First-principles data

alpha-PbO
functional: rVV10
computed energy band gap: 1.20 eV
experiment: band gap = 1.94 eV (300 K, optical absorption)

NpOI (space group P4/nmm)
functional: HSE06+D3(BJ)
remark: doubtful
computed energy band gap: 0.69 eV

WHfS$_{2}$Te$_{2}$ (space group P$\bar{3}$m1, No. 164), in the WMoS$_{2}$Te$_{2}$ lattice
functional: BEEF-vdW
computed energy band gap: 0.00 eV

Sn3Ge5Te8 (space group Cm)
functional: DFT (r2SCAN)
remark: doubtful: the gap is so narrow that the bands may be crossed or inverted
computed energy band gap: 0.09 eV

scandium bismuth selenide Sc$_{4}$BiSe$_{3}$ (space group Fmmm, No. 69)
functional: r²SCAN+SOC
computed energy band gap: 0.00 eV

Ga$_{7}$P$_{3}$As$_{3}$Sb (space group Imm2, No. 44), in the In$_{7}$P$_{3}$As$_{3}$Sb lattice
functional: DFT (PBEsol)
computed energy band gap: 0.00 eV

MgAlGaHfO6 (space group R3)
functional: r²SCAN+rVV10
computed energy band gap: 5.47 eV

YAgSSe (space group P21), at 8 GPa
functional: DFT (r2SCAN)
computed energy band gap: 1.27 eV

LaBaO$_{2}$Br (space group I4mm, No. 107), in the LaPbO$_{2}$Br lattice
functional: hybrid DFT (HSE06)
computed energy band gap: 4.57 eV

Ge2Te3 (space group P-31m), +1.5% uniaxial strain along [0001], other dimensions held
functional: hybrid DFT (HSE06)
computed energy band gap: 0.00 eV

Ni$_{3}$Au intermetallic (space group P6$_{3}$/mmc, No. 194), in the Ni$_{3}$In lattice
functional: HSEsol
computed energy band gap: 0.00 eV

P4SiSe8 (space group F-43m)
functional: MS-B86bl
computed energy band gap: 0.38 eV

Al3GaInP5 (space group R3m, no. 160), (0001)-plane biaxial strain: +3.6%
functional: DFT (PBEsol)
computed energy band gap: 0.96 eV

gold tin antimonide AuSnSb (space group P3m1, No. 156)
functional: DFT-LDA
computed energy band gap: 0.00 eV

PbH$_{3}$Br (space group Cmc2$_{1}$, No. 36), under 5 GPa pressure
functional: rVV10
computed energy band gap: 2.35 eV

CaAl$_{2}$ intermetallic (space group R$\bar{3}$m, No. 166)
functional: AM05
computed energy band gap: 0.00 eV

MgZn$_{5}$SeTe$_{5}$ (space group P3m1, No. 156)
functional: DFT-LDA
computed energy band gap: 1.34 eV

Ta2N (space group P-31m), +2.4% uniaxial strain along [1-100]
functional: HSE12
computed energy band gap: 0.00 eV
experiment: unstrained Ta2N (hexagonal, P63/mmc): band gap = 0 eV (metallic, no gap)

GaSc3N4 (space group Imm2)
functional: hybrid DFT (HSE06)
computed energy band gap: 2.35 eV

CoPt2Ni9 (space group P4/mmm), +1.6% uniaxial strain along [100], other dimensions held
functional: DFT (PBEsol)
computed energy band gap: 0.00 eV

BaTlO6I (space group P312)
functional: rSCAN
computed energy band gap: 2.22 eV

Y4N2STe2 (space group C2/m), +0.8% uniaxial strain along [001]
functional: hybrid DFT (HSE06)
computed energy band gap: 1.58 eV

Mg$_{3}$Pd$_{4}$Ga$_{2}$ intermetallic (space group P$\bar{3}$m1, No. 164), -1.2% isotropic strain within the (0001) plane
functional: DFT-LDA
computed energy band gap: 0.00 eV

strontium lead tin oxide Sr$_{2}$PbSnO (space group P4/mmm, No. 123)
functional: BLYP
computed energy band gap: 0.00 eV

cesium manganese iron chloride CsMnFeCl$_{6}$ (space group P$\bar{3}$1m, No. 162)
functional: SOGGA
computed energy band gap: 0.00 eV

BeCd$_{2}$SSe$_{2}$ (space group Imm2, No. 44), in the BeZn$_{2}$SSe$_{2}$ lattice
functional: DFT (r2SCAN)
computed energy band gap: 2.15 eV

BaSr3Pd (space group I4mm)
functional: AM05
computed energy band gap: 0.00 eV

hafnium telluride Hf$_{2}$Te (space group C2/m, No. 12)
functional: HSEsol
computed energy band gap: 0.00 eV

Ta$_{2}$Ru intermetallic (space group P$\bar{3}$m1, No. 164)
functional: hybrid DFT (HSE06)
computed energy band gap: 0.00 eV

BaCaMnCoO$_{5}$ (space group I4/mmm, No. 139)
functional: DFT (PBEsol)
computed energy band gap: 0.00 eV

ilmenite CdSnO3 (space group R-3)
functional: QSGW
computed energy band gap: 3.72 eV
experiment: band gap = 3.07 eV (ilmenite)

Al2CuAgO4 (space group P-6m2)
functional: GW (G0W0 from PBE)
computed energy band gap: 1.95 eV